Computed values

NdRu3Si2 (space group P6/mmm, No. 191)
functional: RPBE
mean density of states in a window of roughly ±0.2 eV centred on EF: 0.926 states/eV per atom

TaPbSe2 (space group P-6m2), -3% uniaxial strain along [11-20]
functional: PBEsol
lattice parameter a: 3.419 Å
length of lattice vector c: 9.375 Å
mass per unit volume: 9.754 g/cm^3
mean distance to the closest neighbouring atom: 2.677 Å
minimum first-shell coordination distance d_min of Pb: 3.017 Å
first-shell Pb bond distance (max.): 3.017 Å
lab value: unstrained TaPbSe2 (P-6m2): a = 3.44, c = 9.35 Å (diffraction)

wurtzite CdSe (space group P6_3mc, No. 186)
functional: PBEsol
B0: 53 GPa
lab value: bulk modulus = 53 GPa (wurtzite)

Cu2NiAg (space group F-43m, No. 216), P = 10 GPa
functional: SevenNet-0 (machine-learned potential)
volume per atom: 12.3 Å3/atom